{"formula": "Pt12PdIn3", "sg": "P4/mmm", "case": "Mg on the In site (site 1 of 2), 1 out of 6", "xc": "PET-OMAD-S (machine-learned potential)", "substitutional energy [eV]": -0.74}
{"formula": "delafossite YCuO2", "sg": "R-3m", "case": "Si on the O site, 6.25% Si substitution", "xc": "DD-r2SCANH", "computed maximum bandgap in the neighbourhood of the Fermi energy [eV]": 1.754, "computed energy separation between the highest filled and lowest empty states [eV]": 1.754, "total magnetic moment per cell [Bohr magnetons]": 2, "largest single-site spin moment (m_max) [Bohr magnetons]": 0.378, "measured": "undoped YCuO2 (phase not stated): optical gap = 3.5 eV"}
{"formula": "SnGe2(001) surface", "sg": "Cmcm", "case": "3.4 Å film with H-terminated surfaces", "xc": "DFT (PBEsol)", "remark": "doubtful: the gap is so narrow that the bands may be crossed or inverted", "computed band gap [eV]": 0.06}
{"formula": "TaSnS4", "sg": "C2/m", "case": "two-dimensional structure, 2-layer slab", "xc": "r2SCAN+D3(BJ)", "computed band gap [eV]": 0.00}
{"formula": "K5CoSeO2", "sg": "P4/mmm", "case": "neutral vacant Se site, 36-atom host supercell", "xc": "r2SCAN50", "computed energy separation between the highest filled and lowest empty states [eV]": 1.631, "total magnetic moment per cell [Bohr magnetons]": 8, "largest single-site spin moment (m_max) [Bohr magnetons]": 2.084}
{"formula": "cubic indium nitride", "case": "Au on the In site, 1 out of 27", "xc": "DFT-LDA", "computed energy separation between the highest filled and lowest empty states [eV]": 0.000}
{"formula": "GeSiC3", "sg": "Imm2", "xc": "HSE06 hybrid DFT", "remark": "doubtful: the average over energy may be far from the value at the Fermi level itself, and can even change the other way", "DOS near EF (about ±0.4 eV) [states/eV per atom]": 0.062}
{"formula": "Nb4Ru5Ni", "sg": "C2/m", "xc": "DFT-LDA", "remark": "doubtful: it includes the strain energy of another functional's geometry", "enthalpy of formation [eV atom⁻¹]": -0.19}
{"formula": "CsTlZn2Sb2(11-20) surface", "sg": "P-3m1", "case": "6.8 Å thick layer", "xc": "HISS", "electron affinity [eV]": 2.90}
{"formula": "CrIrAl2", "sg": "Fm-3m", "xc": "PBEsol+DMFT", "long-time d-shell moment in the paramagnet (maximum over sites) [Bohr magnetons]": 2.999, "instantaneous d-shell moment (maximum over sites) [Bohr magnetons]": 3.309}
{"formula": "Cu5Ge", "sg": "C2/m", "case": "neutral vacant Cu site (site 1 of 3), 36-atom host supercell", "xc": "DFT (PBEsol)", "DOS near EF (about ±0.4 eV) [states/eV per atom]": 0.316}
{"formula": "Ti3Pd2Al2", "sg": "R-3m", "xc": "DFT (PBEsol)", "DOS near EF (about ±0.4 eV) [states/eV per atom]": 0.898, "spin polarization near the Fermi level [%]": 6.74, "largest single-site spin moment (m_max) [Bohr magnetons]": 0.805}
{"formula": "brookite titanium dioxide(010) surface", "sg": "Pbca", "case": "9.2 Å thick layer", "xc": "DFT (PBEsol)", "electron affinity [eV]": 5.31, "measured": "TiO2 (rutile, P42/mnm): electron affinity = 4 eV (single crystal, derived from Au barrier height, assuming effective mass 9 m0, Au Schottky barrier)"}
{"formula": "BaZrO3", "sg": "I4/mcm", "case": "Ca substituting for Zr, 8.33% Ca", "xc": "HSE06 hybrid DFT", "computed maximum bandgap in the neighbourhood of the Fermi energy [eV]": 4.622, "computed energy separation between the highest filled and lowest empty states [eV]": 0.000, "total magnetic moment per cell [Bohr magnetons]": 2, "largest single-site spin moment (m_max) [Bohr magnetons]": 0.161, "measured": "undoped BaZrO3 (perovskite, Pm-3m): band gap = 5.0 eV (powder, optical spectroscopy)"}
{"formula": "BaSrGa6Al2", "sg": "P4mm", "xc": "r2SCAN meta-GGA", "cell volume per atom [Å3/atom]": 22.0}
{"formula": "Ta4Ti3VFe4", "sg": "P2/m", "xc": "r2SCAN meta-GGA", "remark": "doubtful", "theoretical density [g/cm3]": 10.66, "avg. NN distance rNN [Å]": 2.611, "unit-cell edge length a [Å]": 5.151, "cell length b [Å]": 4.957, "lattice parameter c [Å]": 6.966, "cell angle beta (conventional cell) [deg]": 90.18}
{"formula": "Mg3Y3Ir2Au", "sg": "P-62m", "xc": "r2SCAN meta-GGA", "unit-cell edge length a [Å]": 7.361, "lattice parameter c [Å]": 4.042, "theoretical density [g/cm3]": 8.065, "avg. NN distance rNN [Å]": 2.839, "shortest interatomic contact [Å]": 2.741}
{"formula": "MgZn2Se2Te", "sg": "Cm", "xc": "vdW-DF3-opt2", "cell volume per atom [Å3/atom]": 25.9}
{"formula": "YRhBC", "sg": "P4/nmm", "case": "neutral vacant Rh site, 32-atom host supercell", "xc": "r2SCAN meta-GGA", "DOS near EF (about ±0.4 eV) [states/eV per atom]": 0.346}
{"formula": "ZrIn2", "case": "(001)-oriented film, approximately 14 Å thick, with Al on the outermost In sites", "xc": "DFT (PBEsol)", "computed band gap [eV]": 0.00}
{"formula": "Cd2Sn2As3Sb", "sg": "C2", "case": "Se on the As site (site 1 of 2), 1 out of 12", "xc": "r2SCAN meta-GGA", "remark": "doubtful", "substitutional energy [eV]": -0.12}
{"formula": "NaMg2AlSe4", "sg": "I-42m", "xc": "HSE06 hybrid DFT", "remark": "doubtful", "hole eff. mass (directional harmonic avg.) [m_e]": 1.559}
{"formula": "ScZrRuIr", "sg": "F-43m", "xc": "r2SCAN meta-GGA", "unit-cell edge length a [Å]": 6.479}
{"formula": "RbTlBr3", "sg": "R-3", "case": "Ba on the Rb site, 1 out of 6", "xc": "WC", "remark": "doubtful", "total magnetic moment per cell [Bohr magnetons]": 0.394, "largest single-site spin moment (m_max) [Bohr magnetons]": 0.065}
{"formula": "Sr2Mn2O5", "sg": "Pbam", "case": "Pb on the Mn site, 1 out of 8", "xc": "r2SCAN meta-GGA", "remark": "not the ground state", "total magnetic moment per cell [Bohr magnetons]": 27, "largest single-site spin moment (m_max) [Bohr magnetons]": 3.344}
{"formula": "Sc2MnRh3(010) surface", "sg": "Cmmm", "case": "13.1 Å thick layer", "xc": "DFT (PBEsol)", "surface energy σ [J m-2]": 1.89}
{"formula": "Ta2W", "case": "(110) film, about 9 Å thick ({611} on the underlying cubic axes), with Mo for the outermost W", "xc": "BEEF-vdW", "DOS near EF (about ±0.2 eV) [states/eV per atom]": 1.030}
{"formula": "ScTiPd2", "sg": "P4/mmm", "xc": "r2SCAN meta-GGA", "unit-cell edge length a [Å]": 3.177, "lattice parameter c [Å]": 6.689}
{"formula": "YNiZnSi2", "sg": "I-4m2", "xc": "HSE06 hybrid DFT", "computed band gap [eV]": 0.00}
{"formula": "SrPd4Ag", "sg": "F-43m", "case": "Zr on the Sr site, 1 out of 4", "xc": "HSE06 hybrid DFT", "DOS near EF (about ±0.4 eV) [states/eV per atom]": 0.520}
{"formula": "Cs2LiSb", "sg": "Cmcm", "xc": "PET-MAD-S 1.6+D3(BJ) (machine-learned potential)", "cell volume per atom [Å3/atom]": 42.2}
{"formula": "MgNiO3(100) surface", "sg": "Pnma", "case": "10.2 Å thick layer", "xc": "HSE06 hybrid DFT", "remark": "doubtful: this k-mesh is coarse for a metal", "E_vac − E_VBM [eV]": 7.47}